First-principles data

* SrAuSi3 in I4mm: r²SCAN+D3(BJ) calculated energy band gap 0.00 eV [observed: band gap 0 eV (a metal, no gap)]
* CuBa2HgO4 in P4/mmm, No. 123, Bi-on-Hg substitution (Bi_Hg), substitution level 1/4: r²SCAN (remark: doubtful: it includes the strain energy of another functional's geometry) substitution energy 0.19 eV
* In in Im-3m, (110) surface, 5.4 Å film: PBE γ_surf 0.32 J/m^2 [observed: In (I4/mmm): mean surface energy 0.674 J/m² (high temperature, near melting point)]
* Sn2NbSe6 in C2/m, No. 12, atomically thin sheet, layer number N = 1: PET-OMat-S (machine-learned potential) (remark: doubtful: it includes the strain energy of another functional's geometry) formation energy -0.45 eV per atom
* manganese ditelluride in Pa-3, No. 205: HSE06 calculated energy band gap 0.00 eV
* corundum-type indium oxide, (10-11) surface, 9.2 Å thick layer: AM05 γ_surf 1.50 J/m^2
* boron nitride in P-6m2, No. 187, atomically thin sheet, 4 layers thick: r²SCAN (remark: doubtful) electron affinity (EA) 1.21 eV [observed: BN (cubic, F-43m): electron affinity -0.3 eV]
* ordered MoS1.5Se0.5 in P3m1, No. 156: LDA (VWN) calculated max. energy gap near EF 0.728 eV, calculated HOMO-LUMO gap 0.728 eV [observed: MoS1.5Se0.5 (alloy, P63/mmc): optical gap 1.79 eV (1 layer, photoluminescence)]
* PtNa2C2 in P-3m1, No. 164, (11-20) surface, 6.8 Å thick layer: SCAN ionization potential 3.81 eV
* chromium trioxide in Ama2, No. 40, neutral O vacancy defect (Vac_O) (site 3 of 3), periodic cell with 32 atoms: r²SCAN+rVV10 net spin magnetization integrated over the cell 2 μB
* Sn3ZrSe8 in P-3m1, No. 164, P-on-Se substitution (P_Se) (next to 3 Sn), substitution level 1/24: PBE+D3(BJ) a-axis length 7.666 Å, lattice constant c 5.871 Å, mean dopant–neighbour distance over the 3 closest atoms 2.596 Å, relative change in volume per atom -1.353 %
* zinc-blende GaP in F-43m, (110) surface, 9.7 Å film: PET-OMat-S+D3(BJ) (machine-learned potential) γ_surf 1.03 J/m^2 [observed: surface energy 1.9 J/m² (zinc-blende, (110) face)]
* chalcopyrite magnesium germanium arsenide, (110) surface, 10.6 Å thick layer: HSE06 electron affinity (EA) 4.11 eV
* WSSe in P-3m1, No. 164, N-on-S substitution (N_S), at a (0001) biaxial strain of +1.5% (ordered structure's axes), site fraction 1/8: rev-vdW-DF2 calculated HOMO-LUMO gap 0.000 eV
* thortveitite-type indium germanate: PBEsol calculated lowest direct bandgap 1.702 eV [observed: band gap 4.43 eV]
* CuAl in R-3m, No. 166, (10-10) surface, 6.3 Å thick layer: AM05 calculated energy band gap 0.00 eV [observed: bulk CuAl (C2/m): band gap 0 eV (metallic, no gap)]